First-principles data

Compound & Space group & Case & Method & Remark & Result & experimental value \\
\hline
Ga$_{3}$In$_{3}$P$_{2}$Sb$_{4}$ & No. 8 & tin atom occupying an indium lattice site (site 1 of 3), site fraction 1/9 & GGA-PBEsol & - & average DOS within approximately ±0.4 eV of the Fermi level 0.141 states/eV per atom & - \\
Ti$_{2}$HfGeO$_{8}$ & No. 8 & - & DD-r2SCANH & - & theoretical maximum gap around the Fermi energy 5.021 eV; theoretical gap between the highest occupied and lowest unoccupied levels 5.021 eV & - \\
SrLaNiO4 & Cmcm & Y substituting for La, 1 in 4 & BLYP & doubtful: it includes the strain energy of another functional's geometry & energy of substitution 0.0 eV & - \\
CuSc$_{3}$Mg$_{2}$ & No. 123 & - & SevenNet-l3i5 (machine-learned potential) & - & single-crystal elastic constant C44 30.89 GPa; ν (Hill average) 0.341; isotropic aggregate V$_{P}$ 4.945 km/s; v$_{t}$ (polycrystal) 2.428 km/s; Debye temperature from elastic constants 292.7 K & - \\
ZnCaSbH & No. 156 & neutral missing zinc atom, 36-atom host supercell, chemical potentials taken from the elemental phases & r2SCAN+D3(BJ)+SOC & - & defect formation energy 1.9 eV & - \\
YScZnIn & F-43m & (110) surface, 7.5 Å film & HSE12s & doubtful: it includes the strain energy of another functional's geometry & surface formation energy 1.1 J/m^2 & - \\
HgCs$_{2}$ClBr$_{3}$(100) slab & No. 71 & 8.2 Å thick layer & BEEF-vdW & - & electron affinity (EA) 4.0 eV & - \\
ordered Sn$_{0.25}$Ge$_{0.75}$ & No. 5 & neutral missing germanium atom (site 3 of 5), periodic cell with 36 atoms & r²SCAN & - & average DOS within approximately ±0.4 eV of the Fermi level 0.188 states/eV per atom & - \\
Zn$_{2}$MgS$_{2}$Te & No. 156 & neutral missing magnesium atom, periodic cell with 54 atoms & AM05 & doubtful & net spin magnetic moment per cell 0.326 μB; largest on-site spin moment 0.038 μB & - \\
Ir$_{3}$NbY$_{2}$ & No. 194 & - & HSEsol & - & average DOS within approximately ±0.4 eV of the Fermi level 0.521 states/eV per atom & - \\
AlPt$_{3}$Sc$_{2}$ & No. 166 & - & MS0 & - & average DOS within approximately ±0.4 eV of the Fermi level 0.469 states/eV per atom & - \\
Cu$_{3}$Sr & No. 166 & - & PET-MAD-S 1.6 (machine-learned potential) & - & heat of formation -0.1 eV atom⁻¹ & - \\
AlCuSeTe & No. 24 & - & HSE & - & theoretical maximum gap around the Fermi energy 1.834 eV; theoretical gap between the highest occupied and lowest unoccupied levels 1.834 eV & - \\
ordered Rb$_{0.5}$Li$_{0.5}$Br(100) slab & No. 71 & 8.5 Å thick layer & PBEsol+D3 & - & electron affinity (EA) 2.1 eV & - \\
ordered Ta$_{0.5}$Nb$_{0.5}$W & No. 216 & zirconium atom occupying a niobium lattice site, site fraction 1/8 & HISS & - & average DOS within approximately ±0.4 eV of the Fermi level 0.631 states/eV per atom & - \\
Sc$_{8}$GeAs$_{5}$ & No. 82 & neutral missing arsenic atom (site 2 of 2), 28-atom host supercell, chemical potentials taken from the elemental phases & r2SCAN+SOC & doubtful: it includes the strain energy of another functional's geometry & defect formation energy 4.1 eV & - \\
ordered Hf$_{0.5}$Zr$_{0.5}$GeO$_{4}$ & No. 2 & - & SevenNet-l3i5 (machine-learned potential) & - & arithmetic mean of the Voigt and Reuss shear moduli 99.54 GPa; Young's modulus E in the Hill approximation 256.3 GPa; highest phonon frequency at q = 0 for the cell used in the calculation 770.6 cm^-1; ZrGeO$_{4}$–HfGeO$_{4}$ mixing energy (P21/c endmembers as reference) 0.467 meV/atom; ν (Hill average) 0.287; isotropic aggregate V$_{P}$ 7.086 km/s & - \\
Si$_{2}$Te & No. 63 & 2D sheet, 3L & r²SCAN & - & average DOS within approximately ±0.2 eV of the Fermi level 0.069 states/eV per atom & - \\
TaNb3Ir5 & Imm2 & - & LDA & doubtful: it includes the strain energy of another functional's geometry & Ta$_{4}$Ir$_{5}$–Nb$_{4}$Ir$_{5}$ mixing energy (I4/mmm endmembers as reference) 1.388 meV/atom & - \\
Ti6Ir7Al16 & Fm-3m & Mn substituting for Ir (site 1 of 2), 1 in 7 & optB86b-vdW & doubtful: it includes the strain energy of another functional's geometry & energy of substitution 2.4 eV & - \\
ZrS$_{2}$Br$_{2}$ & No. 2 & - & r2SCAN+D3(BJ) & doubtful & average electron effective mass 2.66 m₀ & - \\
Cs2KRbTe4Se2 & Cm & - & HSE & - & Cs$_{2}$KRbTe$_{6}$–Cs$_{2}$KRbSe$_{6}$ mixing energy (Cm endmembers as reference) 44.61 meV/atom & - \\
Al$_{2}$AuPtCa(100) slab & No. 129 & 6.4 Å thick layer & r2SCAN+SOC & - & theoretical electronic band gap 0.0 eV & - \\
orthorhombic TlBr & - & - & rev-vdW-DF2 & - & theoretical electronic band gap 2.0 eV & TlBr (CsCl type, Pm-3m): band gap = 2.68 eV \\
WCu$_{2}$O$_{4}$ & No. 2 & beryllium atom occupying a copper lattice site (site 1 of 5), site fraction 1/8 & DD-r2SCANH & doubtful & theoretical maximum gap around the Fermi energy 1.450 eV & undoped WCu2O4 (P1): band gap = 1.97 eV (powder, diffuse reflectance) \\
ordered Sr$_{1.25}$Ca$_{0.75}$Si & No. 6 & - & HSE12+SOC & - & theoretical maximum gap around the Fermi energy 1.005 eV; theoretical gap between the highest occupied and lowest unoccupied levels 1.005 eV & - \\
Mo$_{2}$V$_{7}$(100) slab & No. 12 & 9.0 Å thick layer & r²SCAN & - & theoretical electronic band gap 0.0 eV & - \\
BiLa$_{4}$AsSe$_{2}$ & No. 10 & neutral native arsenic interstitial, periodic cell with 32 atoms & r²SCAN & - & average DOS within approximately ±0.4 eV of the Fermi level 0.422 states/eV per atom & - \\
chalcopyrite AlCuS$_{2}$ & - & molybdenum atom occupying an aluminum lattice site, site fraction 1/8 & r²SCAN & - & lattice constant a 5.293 angstrom; lattice parameter c 10.55 angstrom; avg. dopant–NN distance (4 neighbors) 2.334 angstrom; volume change per atom 0.589 % & - \\
SrAg2TeS & Cmcm & - & GGA-PBEsol & - & average electron effective mass 0.11 m₀ & - \\
GeAs$_{2}$Te$_{4}$ & No. 166 & scandium atom occupying a tellurium lattice site (3-fold site), site fraction 1/16 & HSE & - & theoretical gap between the highest occupied and lowest unoccupied levels 0.000 eV & - \\
In$_{4}$ZrSc$_{5}$(110) slab & No. 123 & 9.3 Å thick layer & HSE12s & doubtful: the cells may differ in a second way, such as a distortion that only some of them made, so their differences needn't come from the stated change & average DOS within approximately ±0.2 eV of the Fermi level 0.579 states/eV per atom & - \\